crystal, symmetry, case, theory, remark, result, lab value
MoSi2C3, "Imm2, #44", "(010) surface, film thickness 14.5 Å", LDA, -, work function 5.49 eV, -
Ti, "Cmcm, #63", -, MACE-MPA-0 (machine-learned potential), -, volume 17.3 Å³/atom, Ti (P63/mmc): volume = 17.66 Å³/atom (diffraction)
Ti3Pt, Pm-3n, "neutral Pt-on-Ti antisite, 32-atom cell", PBE, -, mean outward shift of the defect site's first shell of neighbours -0.002 Å; largest shift of a host atom 0.047 Å, -
Li2FeCoO4, "C2/m, #12", "(010) surface, film thickness 4.2 Å", PBE+U, -, largest spin moment on one atom 3.794 μB, -
MgZnO2, R3m, "(11-20) surface, 4.8 Å film", r2SCAN, -, ionization energy 5.58 eV, -
rocksalt LiF, -, "(001) surface, film thickness 17.6 Å", HSE06+D3(BJ), -, electron affinity 0.85 eV, "LiF (Fm-3m): electron affinity = 1 eV (nanostructure, 15 nm nanocrystalline film on Si(001), not epitaxial, (e)"
KNaH2, "P4/mmm, #123", "(110) surface, film thickness 7.7 Å", LDA, -, surface energy 0.17 J/m2, -
AuAlTe2, "R3m, #160", "(11-20) surface, film thickness 8.9 Å", vdW-DF-cx, -, electron affinity 3.79 eV, -
Ag2In5, "C2/m, #12", "(100) surface, film thickness 5.0 Å", PBE, -, work function 3.95 eV, -
AlB2N3, "I-4m2, #119", "(100) surface, film thickness 8.1 Å", r2SCAN, doubtful: it includes the strain energy of another functional's geometry, surface energy 2.17 J/m2, -
2-MnP4, -, -, PBE, -, lattice constant a 5.112 Å; lattice constant b 5.836 Å; lattice constant c 5.866 Å; density 4.055 g/cm³; mean distance to the nearest neighbour 2.217 Å; shortest distance between two atoms 2.193 Å, "a = 5.861, b = 5.104, c = 5.836 Å (diffraction, on the paper's own axes), density = 4.065 g/cm³ (triclinic 2-layer (2L), 298 K, X-ray density)"
matlockite-type SrFCl, -, "Se atom occupying a Cl lattice site, 1 out of 8", PBEsol+D3(BJ), -, calculated widest gap near the Fermi level 4.080 eV; calculated gap between filled and empty levels 0.263 eV, -
YAl3F12, "Im-3m, #229", -, PBE, -, mean electron effective mass 0.57 m_e, -
ZrS2, -, "neutral S-on-Zr antisite defect in a sheet, -0.75% in-plane biaxial strain, 36-atom supercell", PBEsol, doubtful, ionization energy 6.43 eV, -
ScAlN2, "P3m1, #156", -, PBE, -, lattice constant a 3.340 Å; lattice constant c 5.210 Å, -
Nb2WCN2, "Amm2, #38", "(010) surface, film thickness 13.3 Å", PBE, -, mean distance to the nearest neighbour 2.178 Å; distance between the film's outermost nuclei 11.65 Å; shortest distance between two atoms 2.099 Å, -
Al, -, "(110) film, about 7 Å thick, with Fe for the outermost Al", PBE, -, calculated band gap 0.00 eV, -
AlB4N3P2, "Cm, #8", "neutral Al-on-P antisite defect (4-fold site), supercell size: 30 atoms, reference: pure elements", PET-OMat-S (machine-learned potential), -, formation energy 1.57 eV, -
TaMoS2Se2, "P3m1, #156", "Te atom occupying a Se lattice site (next to 3 Mo), 1 out of 8", rev-vdW-DF2, doubtful, density of states within about 0.4 eV of the Fermi level 0.364 states/eV per atom, -
SrCa3Mg8, P3m1, "Na substituting for Ca (next to 1 Ca, 12 Mg and 3 Sr), 1 in 9", PBE, -, lattice constant a 6.322 Å; lattice constant c 10.06 Å; mean distance from the doped site to its 16 nearest neighbours 3.737 Å; change in volume per atom -0.135 %, -
Fe4Co, "I4/mmm, #139", -, PBEsol, -, spin polarisation near the Fermi level 25.01 %; largest spin moment on one atom 2.621 μB, -
TiGeSi, "F222, #22", -, AM05, -, density of states within about 0.4 eV of the Fermi level 0.363 states/eV per atom, -
ZrTiSi4, "Amm2, #38", "(010) surface, film thickness 3.6 Å", PET-OMAD-S (machine-learned potential), -, surface energy 2.08 J/m2, -
Ge2CSi7, "P1, #1", -, r2SCAN, -, volume 18.2 Å³/atom, -
Li4AuCuSb2, "R3m, #160", -, LDA, doubtful: so small a gap may close between the k-points, calculated band gap 0.02 eV, -
HfTiSi8C10, "Cm, #8", -, PBEsol, -, calculated band gap 0.94 eV, -
Zn2SiO4, "I-42d, #122", "Sb atom occupying a Si lattice site, 1 out of 4", PBEsol, -, lattice constant a 7.086 Å; lattice constant c 6.634 Å; mean distance from the doped site to its 4 nearest neighbours 1.978 Å; change in volume per atom 5.139 %, -
TaSi3C4, "P3m1, #156", "neutral Ta-on-Si antisite defect (site 1 of 3), 32 atoms per supercell", PBE, -, density of states within about 0.4 eV of the Fermi level 0.229 states/eV per atom, -
rhombohedral perovskite KNbO3, -, "Ta atom occupying a Nb lattice site, 1 out of 7", optB88-vdW, -, calculated widest gap near the Fermi level 2.307 eV; calculated gap between filled and empty levels 2.307 eV, -
WMnAs, "P4/nmm, #129", "(100) surface, film thickness 3.8 Å", PBE, doubtful, work function 4.57 eV, -
zincblende ZnS, "F-43m, #216", "(110) surface, film thickness 17.1 Å", RPBE, doubtful: it includes the strain energy of another functional's geometry, surface energy 0.28 J/m2, -
Hf3S5Te, -, "neutral Hf-site vacancy (6-fold site) in a sheet, supercell size: 27 atoms, reference: pure elements", PBE, -, formation energy 6.01 eV, -